In the lab, MgI2 (P-3m1) shows a volume of 34.18 Å³/atom (150 K, diffraction). According to PET-OMat-S+D3(BJ) (machine-learned potential), CdI2-type MgI2 in P-3m1 has a volume per atom of 33.5 Å3/atom.
According to PET-OMat-S (machine-learned potential), Al₇SrKGe in P4mm, No. 99 has a volume per atom of 22.5 Å3/atom.
At the PBEsol level, MoW₃O₁₂ in P4/mmm, No. 123 (-1.2% biaxial strain in the (110) plane) shows a volume per atom of 13.6 Å3/atom.
According to PBE, VNb₃C₂ in P3m1, No. 156 has a volume per atom of 13.4 Å3/atom.
At the rigid-ion Morse (force field) level, BST50 in Cm, No. 8 (-0.5% uniaxial strain along [010]) (remark: doubtful) shows a volume per atom of 12.4 Å3/atom.
At the PET-OMAD-S (machine-learned potential) level, SnAu₃Pd in P3m1, No. 156 shows a volume per atom of 19.1 Å3/atom.
At the PET-OMAD-S (machine-learned potential) level, NiPt₃Si₈ in Cmmm, No. 65 (at 5 GPa) shows a volume per atom of 14.7 Å3/atom.
At the PET-OMAD-S (machine-learned potential) level, YScInN3 in P-3m1 (+1% biaxial strain in the (0001) plane) shows a volume per atom of 12.8 Å3/atom.
Measurements on unstrained Si3N4 (P31c) find a volume of 10.49 Å³/atom (diffraction). According to GFN1-xTB (tight binding), α-silicon nitride in P31c, No. 159 (-2.4% biaxial strain in the (10-10) plane) has a volume per atom of 11.1 Å3/atom.
According to SevenNet-l3i5 (machine-learned potential), NiPdGe₂ in P2₁/m, No. 11 has a volume per atom of 15.3 Å3/atom.
At the MACE-MPA-0 (machine-learned potential) level, VWCrO₆ in P-42₁m, No. 113 (-1.2% biaxial strain in the (001) plane) shows a volume per atom of 11.0 Å3/atom.
At the PBE level, Cu₄MgO₅ in R-3m, No. 166 shows a volume per atom of 9.6 Å3/atom.